Zn₂MgO₃ (Imm2) by vdW-DF-cx => cell volume per atom 12.1 Å3/atom
CsCl-type CsAu (Pm-3m) by LDA => cell volume per atom 32.8 Å3/atom [observed: volume 38.60 Å³/atom (293 K, diffraction)]